First-principles data

We ran PBEsol on MnCrGa₂ (Fm3̄m) (under +2.25% shear between [110] and [001]) and found that its calculated band gap is 0.00 eV.
We ran LDA on CaMg₂AsBi (P3m1) and found that its volume is 25.3 Å³/atom.
We ran PBEsol on face-centered cubic aluminum (under biaxial strain of -1% in the (001) plane) and found that its calculated band gap is 0.00 eV. In the lab, unstrained Al (Fm-3m) shows a band gap of 0 eV (a metal, no gap).
When kesterite-type Cu₂ZnGeTe₄ (under biaxial strain of -0.8% in the (001) plane) is calculated with LDA, the volume is 26.1 Å³/atom.
When Ga₃InN₄ (P3m1) is calculated with PET-MAD-S 1.6 (machine-learned potential), the formation energy is -0.48 eV/atom.
We ran PET-OMAD-S (machine-learned potential) on HfZrN (Pmn2₁) and found that its bulk modulus is 168 GPa.
When HfNb₃Mo₂C₃ (P3m1) is calculated with PBE, the formation energy is -0.45 eV/atom.
We ran LDA on MoReTe₄ (P6̄m2) (P = 1 GPa) and found that its calculated band gap is 0.00 eV.
When RbGaCuN2 (P-4m2) is calculated with LDA, the volume is 16.5 Å³/atom.
We ran PBEsol on cubic KTO (under biaxial strain of -1.2% in the (001) plane) (remark: without LO-TO splitting) and found that its highest zone-center phonon is 578 cm-1. Experimentally, unstrained KTaO3 (Pm-3m) has a highest zone-centre phonon of 543 cm⁻¹ (powder, 300 K, infrared reflectivity).
We ran PBE on C54 titanium disilicide (Fddd) (under biaxial strain of +3.6% in the (001) plane) and found that its density of states within about 0.2 eV of the Fermi level is 0.358 states/eV per atom, its energy relative to the unstrained cell is 33.00 meV/atom and its mean in-plane stress, positive in tension is 9.381 GPa.
When elpasolite cesium silver bismuth bromide (-0.75% uniaxial strain parallel to [111]) is calculated with PET-MAD-S 1.6 (machine-learned potential), the energy relative to the unstrained cell is 0.152 meV/atom and the uniaxial stress, positive in tension is -0.172 GPa.
We ran LDA on nickel disilicide (Fm3̄m) (-1.6% uniaxial strain parallel to [001]) and found that its lowest optical phonon at the zone centre (negative if imaginary) is 311.9 cm⁻¹.
We ran WC on Cd₂InSbO₂ (I4/mmm) (P = 7.5 GPa) and found that its volume is 17.2 Å³/atom.
We ran PET-OMAD-S (machine-learned potential) on B₄AsPN₂ (P4̄2m) and found that its elastic constant C44 is 198.5 GPa, its Poisson's ratio (Hill average) is 0.195, its Vickers hardness (empirical estimate) is 24.35 GPa, its longitudinal speed of sound in a polycrystal is 10.24 km/s, its transverse speed of sound in a polycrystal is 6.304 km/s and its elastic Debye temperature is 993.3 K.
We ran PET-MAD-S 1.6 (machine-learned potential) on Ti₂NbVSi₈ (C222) and found that its volume is 13.7 Å³/atom.
When Ba₃BPO₇ (P6₃mc) (+1.5% uniaxial strain parallel to [0001]) is calculated with PBE, the volume is 16.7 Å³/atom.
We ran PBE+D3(BJ) on Mo₂Ta₂S₇Se (P3m1) and found that its calculated band gap is 0.00 eV.
When wurtzite aluminum antimonide (P6₃mc) is calculated with PBEsol, the volume is 29.1 Å³/atom. Experimentally, AlSb (F-43m) has a volume of 28.86 Å³/atom (diffraction).
We ran PBEsol on NbSeF₂ (P4/mmm) and found that its formation energy is -1.95 eV/atom.
We ran PBEsol on Pt10HgPbSi2 (Pmmm) (-1.5% biaxial strain in the (100) plane) and found that its longest distance from Pt to its first shell of neighbours is 2.926 Å and its strain normal to the (100) plane is 1.958 %.
We ran PBE on M'-yttrium tantalate (P2/c) (under biaxial strain of +1% in the (010) plane) and found that its longest distance from Y to its first shell of neighbours is 2.570 Å and its strain normal to the (010) plane is -1.058 %.
We ran SevenNet-l3i5 (machine-learned potential) on ZrMoO₅ (I4mm) (P = 12 GPa) and found that its volume is 15.8 Å³/atom.
We ran MACE-MPA-0 (machine-learned potential) on yttrium niobate (P4̄m2) (P = 8 GPa) and found that its volume is 11.3 Å³/atom. Experimentally, YNbO4 (C2/c) at ambient pressure has a volume of 12.36 Å³/atom (diffraction).
We ran LDA on LuZn₃PAs₂ (P6̄m2) and found that its electron effective mass is 0.09 m_e.
When CoPdBiAs (Pmm2) is calculated with PBEsol, the density of states within about 0.2 eV of the Fermi level is 0.728 states/eV per atom.
When Mg₂ZnO₃ (I4/mmm) (under biaxial strain of +0.8% in the (001) plane) is calculated with PBE0@PBE, the calculated smallest direct gap is 5.702 eV.
We ran PBE on TaNbN2 (Imm2) and found that its calculated band gap is 0.00 eV.
When elpasolite CLYC (+1% uniaxial strain parallel to [110]) is calculated with PET-MAD-S 1.6 (machine-learned potential), the energy relative to the unstrained cell is 0.271 meV/atom and the uniaxial stress, positive in tension is 0.306 GPa.
We ran HSEsol on a two-dimensional structure of tungsten diselenide and found that its electron affinity is 3.32 eV.
We ran r²SCAN on wurtzite SiGe (P6₃mc) (P = 2 GPa) and found that its volume is 20.8 Å³/atom.
When SmMn₂Pd₉ (R3̄m) is calculated with PBE, the volume is 17.5 Å³/atom.